First-principles data

We ran PET-OMAD-S (machine-learned potential) on Sn2Pt2S7Se (Cm) and found that its Hill shear modulus is 25.59 GPa and its Hill-averaged Young's modulus is 63.67 GPa.
We ran PET-OMat-S (machine-learned potential) on Cs2BaZrS4 (P-3m1) and found that its Hill shear modulus is 11.73 GPa, its Hill-averaged Young's modulus is 30.54 GPa, its C11 is 42.68 GPa, its C12 is 23.08 GPa, its C13 is 13.47 GPa and its C33 is 45.65 GPa.
When Bi2S3 (R-3m) is calculated with PBE+D3(BJ), the Hill shear modulus is 24.27 GPa, the Hill-averaged Young's modulus is 60.10 GPa, the C11 is 95.45 GPa, the C12 is 27.06 GPa and the C13 is 22.02 GPa. When Bi2S3 (Pnma) is measured, the Young's modulus is 41.5 GPa.
We ran PET-OMat-S (machine-learned potential) on MnFeCo3Pd3 (P4mm) and found that its Hill shear modulus is 63.58 GPa, its Hill-averaged Young's modulus is 165.9 GPa, its C11 is 185.4 GPa, its C12 is 103.3 GPa, its C13 is 127.2 GPa and its C33 is 196.2 GPa.
We ran revPBE on SnSiO4 (F-43m) and found that its Hill shear modulus is 15.13 GPa, its Hill-averaged Young's modulus is 43.11 GPa, its C11 is 104.8 GPa, its C12 is 89.70 GPa and its C44 is 24.05 GPa.
When HgMgSeTe (R3m) is calculated with DFT-PBE (remark: doubtful), the Hill shear modulus is 12.30 GPa, the Hill-averaged Young's modulus is 33.26 GPa, the C11 is 56.60 GPa, the C12 is 29.86 GPa, the C13 is 25.30 GPa and the C33 is 63.11 GPa.
We ran PET-OMat-S (machine-learned potential) on Ga2Al2N3Sb (Pm) and found that its Hill shear modulus is 52.56 GPa and its Hill-averaged Young's modulus is 133.5 GPa.
We ran MACE-MPA-0 (machine-learned potential) on La2GaYO6 (R-3) and found that its Hill shear modulus is 42.94 GPa, its Hill-averaged Young's modulus is 115.4 GPa, its C11 is 224.0 GPa, its C12 is 103.2 GPa, its C13 is 63.74 GPa and its C33 is 202.0 GPa.
We ran SevenNet-l3i5 (machine-learned potential) on InAs (P63mc) (cell parameters taken from InSb) and found that its Hill shear modulus is 18.32 GPa, its Hill-averaged Young's modulus is 37.78 GPa, its C11 is 39.24 GPa, its C12 is 2.82 GPa, its C13 is -0.76 GPa and its C33 is 39.86 GPa. In the lab, unstrained InAs (F-43m) shows a shear modulus of 28 GPa and a Young's modulus of 74 GPa.
When LaTaO4 (P21) is calculated with DFT-PBEsol, the Hill shear modulus is 63.03 GPa, the Hill-averaged Young's modulus is 167.4 GPa, the Poisson's ratio from the Hill-averaged bulk and shear moduli is 0.328, the aggregate compressional wave velocity VP is 5.377 km s⁻¹ and the aggregate shear-wave velocity VS is 2.719 km s⁻¹.
We ran DFT-PBE on ScY2AlO6 (R3) and found that its Hill shear modulus is 70.99 GPa, its Hill-averaged Young's modulus is 185.3 GPa, its C11 is 289.8 GPa, its C12 is 140.4 GPa and its C13 is 101.3 GPa.
We ran PET-MAD-S 1.6 (machine-learned potential) on Cu4S2SeTe (P3m1) and found that its Hill shear modulus is 15.49 GPa, its Hill-averaged Young's modulus is 43.61 GPa, its C11 is 95.58 GPa, its C12 is 67.37 GPa, its C13 is 67.52 GPa and its C33 is 121.5 GPa.
We ran PET-OMat-S (machine-learned potential) on MgSnN2 (P-6m2) and found that its Hill shear modulus is 62.64 GPa, its Hill-averaged Young's modulus is 162.1 GPa, its C11 is 176.6 GPa, its C12 is 120.4 GPa, its C13 is 73.73 GPa and its C33 is 298.1 GPa.
When HfZrTiS6 (P3m1) is calculated with MACE-MPA-0 (machine-learned potential), the Hill shear modulus is 53.28 GPa, the Hill-averaged Young's modulus is 134.5 GPa, the C11 is 254.4 GPa, the C12 is 54.55 GPa, the C13 is 22.90 GPa and the C33 is 165.1 GPa.
We ran vdW-DF-C09 on HgCl2 (R-3m) and found that its Hill shear modulus is 9.88 GPa, its Hill-averaged Young's modulus is 26.64 GPa, its C11 is 53.24 GPa, its C12 is 28.46 GPa and its C13 is 19.41 GPa.
We ran SevenNet-l3i5 (machine-learned potential) on Cs2AgYI6 (Fm-3m) and found that its Hill shear modulus is 5.68 GPa, its Hill-averaged Young's modulus is 15.38 GPa, its C11 is 26.33 GPa, its C12 is 13.33 GPa, its C44 is 5.19 GPa and its Poisson's ratio from the Hill-averaged bulk and shear moduli is 0.355.
When Ta3Ru2Rh2Co5 (Pmm2) is calculated with MACE-MPA-0 (machine-learned potential), the Hill shear modulus is 122.8 GPa, the Hill-averaged Young's modulus is 318.4 GPa, the Poisson's ratio from the Hill-averaged bulk and shear moduli is 0.296, the aggregate compressional wave velocity VP is 5.753 km s⁻¹, the aggregate shear-wave velocity VS is 3.094 km s⁻¹ and the elastic Debye temperature θD is 432.6 K.
We ran PET-MAD-S 1.6 (machine-learned potential) on TiMoN2 (P-6m2) and found that its Hill shear modulus is 174.7 GPa, its Hill-averaged Young's modulus is 436.3 GPa, its C11 is 459.7 GPa, its C12 is 154.2 GPa, its C13 is 211.5 GPa and its C33 is 563.3 GPa.
We ran GFN1-xTB (tight binding) on wurtzite AlAs (P63mc) and found that its Hill shear modulus is 27.41 GPa, its Hill-averaged Young's modulus is 72.38 GPa, its C11 is 105.9 GPa, its C12 is 54.07 GPa, its C13 is 37.44 GPa and its C33 is 134.2 GPa. As measured, AlAs (F-43m) has a shear modulus of 44 GPa and a Young's modulus of 116 GPa.
When Ga4In3Sb7 (R3m) is calculated with PET-OMat-S (machine-learned potential), the Hill shear modulus is 21.36 GPa, the Hill-averaged Young's modulus is 54.23 GPa, the C11 is 71.12 GPa, the C12 is 25.76 GPa, the C13 is 20.14 GPa and the C33 is 78.60 GPa.
When SnSi5 (P3m1) (on the lattice of GeSi5) is calculated with PET-MAD-S 1.6 (machine-learned potential), the Hill shear modulus is 44.73 GPa, the Hill-averaged Young's modulus is 118.0 GPa, the C11 is 172.5 GPa, the C12 is 78.32 GPa, the C13 is 69.25 GPa and the C33 is 202.2 GPa.
We ran SevenNet-l3i5 (machine-learned potential) on Li2TaNbS6 (P4/m) and found that its Hill shear modulus is 26.56 GPa, its Hill-averaged Young's modulus is 71.01 GPa, its C11 is 99.83 GPa, its C12 is 67.52 GPa, its C13 is 33.80 GPa and its C33 is 191.7 GPa.
When HfZr3Si4O4 (I4mm) is calculated with MACE-MPA-0 (machine-learned potential), the Hill shear modulus is 98.20 GPa, the Hill-averaged Young's modulus is 250.7 GPa, the C11 is 338.7 GPa, the C12 is 133.0 GPa, the C13 is 92.84 GPa and the C33 is 367.1 GPa.
When RuCoH3 (Cmcm) is calculated with MACE-MPA-0 (machine-learned potential), the Hill shear modulus is 39.48 GPa, the Hill-averaged Young's modulus is 109.9 GPa, the Poisson's ratio from the Hill-averaged bulk and shear moduli is 0.392, the aggregate compressional wave velocity VP is 5.296 km s⁻¹, the aggregate shear-wave velocity VS is 2.232 km s⁻¹ and the elastic Debye temperature θD is 396.0 K.
When Ba2TiNbO6 (P4/mmm) is calculated with SevenNet-0 (machine-learned potential), the Hill shear modulus is 82.07 GPa, the Hill-averaged Young's modulus is 209.7 GPa, the C11 is 267.5 GPa, the C12 is 100.7 GPa, the C13 is 103.4 GPa and the C33 is 262.5 GPa.
We ran PBE+D3(BJ) on In2TeSe (R3m) and found that its Hill shear modulus is 15.04 GPa, its Hill-averaged Young's modulus is 37.91 GPa, its C11 is 58.59 GPa, its C12 is 18.34 GPa, its C13 is 13.72 GPa and its C33 is 36.38 GPa.
When Al6P5N (P31m) is calculated with GFN1-xTB (tight binding), the Hill shear modulus is 36.23 GPa, the Hill-averaged Young's modulus is 93.13 GPa, the C11 is 124.1 GPa, the C12 is 54.05 GPa, the C13 is 37.77 GPa and the C33 is 143.8 GPa.
When CrFePtNi (P4mm) is calculated with PET-OMat-S (machine-learned potential), the Hill shear modulus is 103.1 GPa, the Hill-averaged Young's modulus is 261.8 GPa, the C11 is 363.6 GPa, the C12 is 41.47 GPa, the C13 is 144.2 GPa and the C33 is 319.9 GPa.
We ran MACE-MPA-0 (machine-learned potential) on FeCr2CSn (P4/mmm) and found that its Hill shear modulus is 83.81 GPa, its Hill-averaged Young's modulus is 209.7 GPa, its C11 is 265.7 GPa, its C12 is 32.02 GPa, its C13 is 91.33 GPa and its C33 is 329.7 GPa.
When ordered Mg0.4Hg0.6Se (Imm2) is calculated with SevenNet-l3i5 (machine-learned potential), the Hill shear modulus is 13.79 GPa, the Hill-averaged Young's modulus is 37.26 GPa, the Poisson's ratio from the Hill-averaged bulk and shear moduli is 0.351, the aggregate compressional wave velocity VP is 3.191 km s⁻¹, the aggregate shear-wave velocity VS is 1.529 km s⁻¹ and the elastic Debye temperature θD is 165.8 K.
We ran SevenNet-0 (machine-learned potential) on K4HBr3 (P4/mmm) and found that its Hill shear modulus is 8.69 GPa, its Hill-averaged Young's modulus is 21.37 GPa, its C11 is 24.72 GPa, its C12 is 12.14 GPa, its C13 is 4.02 GPa and its C33 is 28.56 GPa.
When Ca3La3Sn2 (Pmmm) is calculated with PET-MAD-S 1.6 (machine-learned potential), the Hill shear modulus is 17.63 GPa and the Hill-averaged Young's modulus is 45.74 GPa.